First-principles data

Compound & Space group & Case & Theory & Remark & Result & measured \\
\hline
Pt2Si3C3Sn2 & R3m & - & rev-vdW-DF2 & - & mass density 8.285 g/cm^3; mean nearest-neighbor separation 2.051 angstrom; cell parameter a 3.226 angstrom; c lattice constant 49.90 angstrom; mean first-shell distance at the Pt site 2.338 angstrom & - \\
PtNiSi4 & #166 & P = 2.5 GPa & rev-vdW-DF2 & - & electronic density of states near the Fermi level (within about 0.2 eV) 0.322 states/eV per atom & - \\
CdZnW2O8 & P2 & +1.6% uniaxial strain along [001] & CHGNet 0.3.0 (machine-learned potential) & - & strain energy 1.226 meV/atom; uniaxial stress (tension positive) 1.987 GPa & - \\
GeSi5N8 & #82 & (001) plane strained biaxially by -3% & PBE & - & calculated minimum direct energy gap 3.809 eV & - \\
MnCoSn2O6 & R3 & +3% biaxial strain in the (0001) plane & PBEsol & not the ground state; doubtful & electronic density of states near the Fermi level (within about 0.2 eV) 0.339 states/eV per atom; spin polarization near the Fermi level -67.55 % & - \\
ScPb3B3 & #160 & - & PET-OMat-S (machine-learned potential) & without LO-TO splitting & ω_max(Γ) 973 cm^-1 & - \\
CaTaFe4 & F-43m & - & PBEsol & - & mass density 8.927 g/cm^3; mean nearest-neighbor separation 2.578 angstrom; cell parameter a 6.915 angstrom; average Ta-site bond length (16 nearest neighbors) 2.898 angstrom & - \\
ReMoO6 & P4/mmm & +1% biaxial strain in the (001) plane & LDA & - & atomic volume 13 Å^3/atom & - \\
TaTiSi2 & #65 & - & PBE & - & atomic volume 15 Å^3/atom & - \\
W3Mn3B4 & #38 & uniaxially strained by +3% along [001], zero transverse strain & PBEsol & - & mean nearest-neighbor separation 2.117 angstrom; minimum first-shell distance around W 2.306 angstrom; largest W–ligand distance in the first coordination shell 2.346 angstrom & - \\
Na2Te & Fm-3m & - & MS2 & - & effective mass of electrons 0.25 m₀ & - \\
LiLaVAs2 & #47 & ferromagnetic configuration & r2SCAN & doubtful: it includes the strain energy of another functional's geometry & enthalpy of formation -0.9 eV atom⁻¹ & - \\
AlN & Fm-3m & - & PBEsol & - & polycrystalline Poisson's ratio ν (Hill average) 0.164; speed of sound (longitudinal, polycrystalline) 11.75 km s⁻¹; v_t (polycrystal) 7.452 km s⁻¹; Debye characteristic temperature from elastic data 1206 K & AlN (P63mc): Poisson's ratio 0.238 (ceramic, hot pressed, 1% porosity), longitudinal speed of sound 10.92 km/s (single crystal, average of measured single-crystal elastic constants), transverse speed of sound 6360 m/s; AlN (wurtzite, P63mc): Debye temperature 1150 K \\
rock-salt VC & Fm-3m & at 5 GPa & optB88-vdW & without LO-TO splitting & ω_max(Γ) 548 cm^-1 & - \\
manganese nickel nitride & #123 & - & r2SCAN & - & magnetic moment 2.1 μB per atom & - \\
B11 TiCu & - & -0.75% uniaxial strain parallel to [110] & revTPSS & - & electronic density of states near the Fermi level (within about 0.2 eV) 0.615 states/eV per atom; ⟨v_F⟩ 3.836 10⁵ m/s & - \\
InGa2Al3As6 & #8 & -1.5% biaxial (001) strain at constant perpendicular cell length & PBEsol & - & mean nearest-neighbor separation 2.445 angstrom; minimum first-shell distance around Ga 2.432 angstrom; largest Ga–ligand distance in the first coordination shell 2.473 angstrom & - \\
silver thioaluminate & #156 & +1% uniaxial strain parallel to [1-100] & PBEsol & - & cell parameter a 3.519 angstrom; c lattice constant 6.739 angstrom; mass density 4.601 g/cm^3; mean nearest-neighbor separation 2.397 angstrom; minimum first-shell distance around Ag 2.390 angstrom; largest Ag–ligand distance in the first coordination shell 2.657 angstrom & unstrained AgAlS2 (chalcopyrite, I-42d): density 3.94 g/cm³; unstrained AgAlS2 (P3m1): a = 3.5, c = 6.84 Å (diffraction) \\
InGaAl2Sb4 & Pm & - & PBE+D3(BJ) & doubtful: the gap is so narrow that the bands may be crossed or inverted & calculated minimum direct energy gap 0.071 eV & - \\
Pb2HfSnO6 & #123 & - & PBE & - & effective mass of electrons 0.29 m₀ & - \\
ScBN2 & P3m1 & - & PBEsol & - & atomic volume 10 Å^3/atom & - \\
Sn2OS & #115 & - & rev-vdW-DF2 & - & cell parameter a 4.330 angstrom; c lattice constant 4.713 angstrom; mass density 5.365 g/cm^3; mean nearest-neighbor separation 2.520 angstrom & - \\
RbScTi2O6 & #121 & P = 2.5 GPa & r2SCAN & - & atomic volume 11 Å^3/atom & - \\
tetragonal barium metatitanate & - & - & r2SCAN & - & effective mass of electrons 0.67 m₀ & electron mass 6.5 m_e (n-type) \\
CuAu-ordered GaAlAs2 & - & uniaxially strained by +3% along [100], zero transverse strain & GFN1-xTB (tight binding) & - & strain energy 6.238 meV/atom; uniaxial stress (tension positive) 2.792 GPa & - \\
CdI2-type iron dibromide & - & uniaxially strained by +2% along [11-20], zero transverse strain & rev-vdW-DF2 & - & mean nearest-neighbor separation 2.598 angstrom; minimum first-shell distance around Fe 2.598 angstrom; largest Fe–ligand distance in the first coordination shell 2.619 angstrom & - \\
HfZrGe2O8 & #12 & +0.5% uniaxial strain parallel to [010] & MACE-MPA-0 (machine-learned potential) & - & atomic volume 11 Å^3/atom & - \\
SnSiO4 & #65 & - & RPBE & - & calculated VBM–CBM gap 2.2 eV & - \\
dithallium selenide & - & two-dimensional structure & LDA & - & average in-plane Young's modulus of the sheet 11.22 N/m & - \\
MnFe3 & #25 & (010) plane strained biaxially by +1.6% & PET-OMat-S (machine-learned potential) & - & atomic volume 10 Å^3/atom & - \\
RuNiSn8 & I-4c2 & - & PBEsol & - & cell parameter a 6.247 angstrom; c lattice constant 22.84 angstrom; mass density 8.269 g/cm^3; mean nearest-neighbor separation 2.704 angstrom & - \\
PtRu2GaAl2 & #65 & - & PBE & - & density of states at the Fermi level 0.220 states/eV per atom & - \\